ordered Mg₀.₅Zn₀.₅O (No. 156); DFT-PBEsol; cell parameter a: 3.266 angstrom; lattice parameter c: 5.125 angstrom; D_calc: 4.269 g/cm^3; average distance from each atom to its closest neighbor: 1.972 angstrom; shortest interatomic contact: 1.964 angstrom
GeSi₂N₄ (No. 122), point defect B_Ge, 1-in-4 replacement; DFT-PBE; cell parameter a: 6.506 angstrom; lattice parameter c: 6.571 angstrom; mean dopant-site bond length (CN = 4): 1.623 angstrom; change in average atomic volume: -3.928 %
α-Bi₂Se₃; PBE+D3(BJ); cell parameter a: 4.145 angstrom; lattice parameter c: 28.42 angstrom; D_calc: 7.714 g/cm^3; average distance from each atom to its closest neighbor: 2.906 angstrom; mean spacing of neighbouring layers: 9.474 angstrom; vs experiment: a = 4.156, c = 28.736 Å (powder X-ray diffraction), density = 7.7 g/cm³ (293 K)
Al₂GaInSb₄ (No. 160); DFT-PBEsol; cell parameter a: 4.414 angstrom; lattice parameter c: 43.26 angstrom; D_calc: 4.952 g/cm^3; average distance from each atom to its closest neighbor: 2.678 angstrom; shortest interatomic contact: 2.655 angstrom
InAlPAs (R3m); DFT-PBE; cell parameter a: 4.118 angstrom; lattice parameter c: 20.34 angstrom; D_calc: 4.130 g/cm^3; average distance from each atom to its closest neighbor: 2.498 angstrom; shortest interatomic contact: 2.467 angstrom
AgAu₄Y (No. 216), point defect Cd_Au, 1-in-16 replacement; DFT-PBEsol; cell parameter a: 7.709 angstrom; mean dopant-site bond length (CN = 6): 2.721 angstrom; change in average atomic volume: 0.660 %
B2 FeRh (Pm-3m), Mn substituting for Fe, 25% Mn; DFT-PBE; cell parameter a: 3.026 angstrom; mean dopant-site bond length (CN = 8): 2.620 angstrom; change in average atomic volume: 1.380 %
wurtzite InP; DFT-PBE; cell parameter a: 4.203 angstrom; lattice parameter c: 6.896 angstrom; D_calc: 4.589 g/cm^3; average distance from each atom to its closest neighbor: 2.576 angstrom; shortest interatomic contact: 2.576 angstrom; vs experiment: InP (F-43m): density = 4.787 g/cm³ (300 K); InP (P63mc): a = 4.142, c = 6.801 Å (nanostructure, X-ray diffraction)
ZnHgCd₂S₄ (No. 156); DFT-PBEsol; cell parameter a: 4.040 angstrom; lattice parameter c: 13.33 angstrom
BiS₂ (No. 12); DFT-r2SCAN; cell parameter a: 15.87 angstrom; lattice parameter b: 4.053 angstrom; lattice parameter c: 11.67 angstrom; D_calc: 6.052 g/cm^3; average distance from each atom to its closest neighbor: 2.423 angstrom; cell angle beta (conventional cell): 127.0 °
WHfO₄ (No. 123), point defect La_Hf, 1-in-4 replacement; DFT-PBEsol; cell parameter a: 3.575 angstrom; lattice parameter c: 4.947 angstrom; mean dopant-site bond length (CN = 8): 2.379 angstrom; change in average atomic volume: 3.804 %
ordered SnS₁.₂₅Se₀.₇₅ (No. 6); PBE+D3(BJ); cell parameter a: 6.456 angstrom; lattice parameter b: 3.734 angstrom; lattice parameter c: 11.81 angstrom
CuPt-ordered InGaP2 (R3m), Cd substituting for In, 1 in 7; DFT-PBEsol; cell parameter a: 3.978 angstrom; lattice parameter c: 19.79 angstrom; mean dopant-site bond length (CN = 4): 2.495 angstrom; change in average atomic volume: -0.444 %
GaP (No. 119), point defect As_P, (001)-oriented, in-plane biaxial strain of +2.4%, 1 of 16 sites doped; DFT-PBE; cell parameter a: 3.985 angstrom; lattice parameter c: 5.424 angstrom; mean dopant-site bond length (CN = 4): 2.477 angstrom; change in average atomic volume: 0.532 %
NbTaTiC₃ (No. 156), vanadium dopant on a Ta site, 1-in-4 replacement; DFT (LDA); cell parameter a: 3.077 angstrom; lattice parameter c: 7.522 angstrom; mean dopant-site bond length (CN = 6): 2.138 angstrom; change in average atomic volume: -1.600 %
BaNa₄S₂Br₂ (No. 123); DFT-PBEsol; cell parameter a: 4.942 angstrom; lattice parameter c: 11.50 angstrom
AlNi₂Ti₂P (No. 160); DFT-PBE; cell parameter a: 3.961 angstrom; lattice parameter c: 19.51 angstrom
Mo₂P₂O (No. 166); DFT (LDA); cell parameter a: 4.013 angstrom; lattice parameter c: 18.64 angstrom; D_calc: 5.171 g/cm^3; average distance from each atom to its closest neighbor: 2.061 angstrom; shortest interatomic contact: 1.890 angstrom
TiN; DFT-PBE; cell parameter a: 4.247 angstrom; D_calc: 5.367 g/cm^3; average distance from each atom to its closest neighbor: 2.123 angstrom; shortest interatomic contact: 2.123 angstrom; vs experiment: a = 4.23 Å, density = 5.4 g/cm³ (cubic, 293 K)
GeSnSSe (No. 160); DFT-PBEsol; cell parameter a: 3.981 angstrom; lattice parameter c: 19.93 angstrom
B2 MnPd (No. 221); DFT-PBE; cell parameter a: 3.107 angstrom; vs experiment: a = 3.16 Å (β, CsCl type, approximate)
Co₂CaAs₂ (No. 139); DFT-PBE; cell parameter a: 4.017 angstrom; lattice parameter c: 10.26 angstrom; D_calc: 6.172 g/cm^3; average distance from each atom to its closest neighbor: 2.496 angstrom; shortest interatomic contact: 2.330 angstrom; vs experiment: c = 10.273 Å (ThCr2Si2-type collapsed tetragonal, x-ray diffraction)
willemite-II Si3N4 (I-43d); DFT-PBE; cell parameter a: 6.489 angstrom
Nb₂LiNaO₆ (No. 146); DFT (LDA); cell parameter a: 5.231 angstrom; lattice parameter c: 14.48 angstrom
WNbCSi (No. 25), point defect N_C, doped with 25% nitrogen; DFT-PBEsol; cell parameter a: 2.837 angstrom; lattice parameter b: 2.862 angstrom; lattice parameter c: 6.550 angstrom; mean dopant-site bond length (CN = 6): 2.188 angstrom; change in average atomic volume: -0.726 %
NiCo₂Si₆ (No. 71); DFT-PBEsol; cell parameter a: 3.767 angstrom; lattice parameter b: 5.328 angstrom; lattice parameter c: 11.29 angstrom; D_calc: 5.059 g/cm^3; average distance from each atom to its closest neighbor: 2.297 angstrom; shortest interatomic contact: 2.291 angstrom
Sn₄ZrS₈Se₂ (No. 156), point defect Bi_Sn (site 4 of 4), doped with 8.33% bismuth; PBE+D3(BJ); cell parameter a: 3.704 angstrom; lattice parameter c: 29.27 angstrom; mean dopant-site bond length (CN = 6): 2.782 angstrom; change in average atomic volume: 0.902 %
MgZn2O3 (P3m1); DFT-r2SCAN; cell parameter a: 3.227 angstrom; lattice parameter c: 7.875 angstrom
Al₂GaIn₃N₆ (No. 156); DFT-PBEsol; cell parameter a: 3.330 angstrom; lattice parameter c: 16.34 angstrom
ZrHf₃C₂N₂ (No. 139), point defect S_N, 1-in-8 replacement; DFT-r2SCAN; cell parameter a: 4.640 angstrom; lattice parameter c: 9.253 angstrom; mean dopant-site bond length (CN = 6): 2.471 angstrom; change in average atomic volume: 2.880 %
HfTi₂CN₂ (No. 71), point defect Bi_Ti, with 25% bismuth and -0.8% equibiaxial strain parallel to (100) in the ordered crystal's frame; DFT-PBEsol; cell parameter a: 3.289 angstrom; lattice parameter b: 4.355 angstrom; lattice parameter c: 9.097 angstrom; mean dopant-site bond length (CN = 6): 2.350 angstrom; change in average atomic volume: 6.766 %
ordered Ge₀.₂₅Si₀.₇₅O₂ (No. 65); DFT-PBE; cell parameter a: 6.067 angstrom; lattice parameter b: 6.113 angstrom; lattice parameter c: 5.518 angstrom